DFT results

ZnCoPb2O4 (P4/mmm, tetragonal)
functional: DFT-PBEsol
volume per atom: 14.7 A^3/atom

SnCdN2 (P-4m2, tetragonal)
functional: PET-OMat-S (machine-learned potential)
remark: without LO-TO splitting
highest phonon wavenumber at q = 0 (without LO–TO splitting): 541 cm-1

HfCo2Si2 (I4/mmm, tetragonal)
functional: DFT-PBEsol
N(E) within ~0.2 eV of EF: 0.492 states/eV per atom

LaMnSi (P4/nmm), spins alternating (110) planes
functional: DFT (LDA)
N(E) within ~0.4 eV of EF: 1.162 states/eV per atom
maximum local spin moment: 1.314 μB
experiment: LaMnSi (P4/nmm): ordered moment 3.27 μB (for Mn, at 1.4 K, by neutron diffraction, on a polycrystal)

LT-PtTiGe
functional: LAK
volume per atom: 18.0 A^3/atom

Ni2Pt2GeSi3 (Pm, monoclinic), +2.4% axial strain in the [001] direction
functional: DFT-PBE
longest Ni bond length in the first coordination shell: 2.965 angstrom
mean lateral strain ε_lat: -0.740 %

ordered W0.5Mo0.5Se3 (P4mm, tetragonal)
functional: PET-OMAD-S (machine-learned potential)
volume per atom: 32.0 A^3/atom

wurtzite BN
functional: DFT-PBE
volume per atom: 6.0 A^3/atom
experiment: BN (F-43m): volume 5.91 Å³/atom (diffraction)

AlY2As3 (P-6m2, hexagonal)
functional: DFT-PBEsol
volumetric mass density: 5.299 g/cc
average nearest-neighbor distance: 2.798 angstrom
unit-cell edge length a: 3.923 angstrom
c-axis lattice parameter: 10.10 angstrom
mean bond length between the Al site and its 6 nearest neighbours: 2.730 angstrom

Co4MgS6 (R-3, rhombohedral)
functional: PET-OMat-S (machine-learned potential)
remark: without LO-TO splitting
highest phonon wavenumber at q = 0 (without LO–TO splitting): 421 cm-1

NiAl3 (C2/m)
functional: DFT-r2SCAN
N(E) within ~0.2 eV of EF: 0.443 states/eV per atom

Ga2AlSb3 (P3m1)
functional: DFT-PBEsol
volume per atom: 29.3 A^3/atom

Ga2Al2SiO8 (C2/m, monoclinic), +1.6% axial strain in the [100] direction
functional: DFT (LDA)
remark: doubtful
directionally averaged hole effective mass (harmonic mean): 3.266 mₑ

ordered Si0.125Ge0.875 (P3m1, trigonal)
functional: DFT-PBEsol
remark: doubtful: the gap is so narrow that the bands may be crossed or inverted
computed direct gap Eg,dir: 0.019 eV

Cu2Ru3 (P-3m1, trigonal)
functional: LDA (VWN)
N(E) within ~0.2 eV of EF: 1.587 states/eV per atom
maximum local spin moment: 0.000 μB

Ba4Zn2AsPBi2 (Cm, monoclinic), (001) plane strained biaxially by -1.5%
functional: DFT-PBE
E(ε) − E(0): 3.399 meV per atom
half-trace of the in-plane stress tensor (compression negative): -0.937 GPa